Computed values

Task: estimate the mBEEF result for monoclinic La4S2TeSeH4 [C2/m] (biaxial ε∥ = +1.6%, (001) plane).
Answer: volume 20 Å³ per atom

Task: estimate the r²SCAN+D3(BJ) result for tetragonal In2AuAgSe4 [I-4].
Answer: volume 27 Å³ per atom

Q: What does GFN1-xTB (tight binding) give for rhombohedral Ga3InP3Sb [R3m] (biaxial ε∥ = -0.5%, (0001) plane)?
A: The volume is 24 Å³ per atom.

Task: estimate the PBEsol result for rhombohedral CdPdCaBa [R3m].
Answer: volume 31 Å³ per atom

Task: estimate the HISS result for trigonal Bi2Ni2LaBa [P-3m1].
Answer: volume 27 Å³ per atom

Task: estimate the BEEF-vdW result for tetragonal NiIr5 [P4/mmm] (biaxial ε∥ = -2%, (110) plane).
Answer: volume 14 Å³ per atom

Task: estimate the HSE06 result for orthorhombic CdZnMg3 [Imm2] (under 1 GPa pressure).
Answer: volume 21 Å³ per atom

Task: estimate the PBEsol result for cubic ZnMn3C [Pm-3m].
Answer: volume 11 Å³ per atom

Q: What does PBEsol give for tetragonal Ru5CoTa2 [I4/mmm]?
A: The volume is 14 Å³ per atom.

Q: What does vdW-DF3-opt2 give for rhombohedral CoPtO2 [R-3m] (under 15 GPa pressure)?
A: The volume is 10 Å³ per atom.

Task: estimate the PET-OMAD-S (machine-learned potential) result for AgInGa4S4Se4 [P-42m].
Answer: volume 23 Å³ per atom

Task: estimate the HISS result for tetragonal NiRuNb2 [P4/mmm].
Answer: volume 15 Å³ per atom

Task: estimate the HSE06 result for monoclinic Zn2Cd4Se3STe2 [C2].
Answer: volume 28 Å³ per atom

Q: What does TM give for La2BiSb [P4/mmm]?
A: The volume is 35 Å³ per atom.

Task: estimate the Stillinger-Weber (force field) result for rhombohedral ZnHgSSe [R3m] (biaxial ε∥ = -1%, (0001) plane).
Answer: volume 24 Å³ per atom

Q: What does AM05 give for wulfenite (PbMoO4) [I41/a] (at 6 GPa)?
A: The volume is 14 Å³ per atom.
Measurements on PbMoO4 (I41/a) at ambient pressure find a volume of 14.90 Å³/atom (diffraction).

Q: What does SevenNet-0 (machine-learned potential) give for Ta6AgSn [Pm-3]?
A: The volume is 19 Å³ per atom.

Q: What does MACE-MPA-0 (machine-learned potential) give for orthorhombic Bi2Sn2Mg [Cmc2_1]?
A: The volume is 29 Å³ per atom.

Task: estimate the PBE0 result for trigonal silver fulminate (AgNCO) [R-3] (under 12 GPa pressure).
Answer: volume 13 Å³ per atom
Experimentally, AgNCO (R-3) at ambient pressure has a volume of 16.27 Å³/atom (diffraction).

Task: estimate the PBEsol result for SrNi2Cu3 [P6/mmm].
Answer: volume 15 Å³ per atom

Q: What does SevenNet-0 (machine-learned potential) give for trigonal VTa5CN5 [P3m1]?
A: The volume is 11 Å³ per atom.

Q: What does PET-OMAD-S (machine-learned potential) give for GaAl2PAs2 [Imm2]?
A: The volume is 22 Å³ per atom.

Q: What does PBEsol give for Ca2InSbO6 [C2/m] (+0.8% biaxial strain in the (100) plane)?
A: The volume is 13 Å³ per atom.

Q: What does PET-OMat-S (machine-learned potential) give for tetragonal Al4V2Hf [I4/mmm]?
A: The volume is 16 Å³ per atom.